Computed values

Formula, Space group, Functional, Result, measured
MnTcO3, R-3, r2SCAN+U+rVV10, computed least direct gap 1.82 eV, -
Al2O3, P-31c, HSE06 hybrid DFT, computed least direct gap 7.62 eV; density 3.96 g/cm³; energy above competing phases 88 meV/atom, "Al2O3 (phase not stated): density = 3.98 g/cm³; Al2O3 (α, R-3c): band gap = 8.7 eV (single crystal)"
Ru2Sn3, P-4c2, r2SCAN meta-GGA, volume 19.1 Å³/atom, volume = 18.88 Å³/atom (diffraction)
BeScGaS4, Pnma, r2SCANh, net magnetic moment 0.00 μB/atom, -
NaBTeO5, C2/c, r2SCAN meta-GGA, density 4.93 g/cm³; energy above competing phases 59 meV/atom; cohesive energy 4.66 eV/atom, -
BPS4, I222, r2SCAN+rVV10, density 2.17 g/cm³; cohesive energy 4.05 eV/atom, "density = 1.98 g/cm³ (α, orthorhombic, experimental, not X-ray)"
LiMnF4, P2_1/c, r2SCAN+rVV10, net magnetic moment 0.00 μB/atom, -
LiVO(PO4), Pnma, r2SCAN+U, largest atomic moment 0.73 μB; magnetisation 0.00 T; lead of parallel spins over the best other order -2 meV per magnetic atom, -
CaY2ThTe6, C2/m, r2SCAN+rVV10, formation energy -1.61 eV/atom, -
BeHBO3, Cc, HSE06 hybrid DFT, computed least direct gap 8.78 eV, -
Fe2OF3, C2/m, r2SCAN+rVV10, largest atomic moment 3.61 μB; magnetisation 0.02 T; size of the spin polarisation at Fermi level 23 %; lead of parallel spins over the best other order -171 meV per magnetic atom, -
Hg2PtI6, P-1, DD-r2SCANH with spin-orbit coupling, computed band gap 2.18 eV, -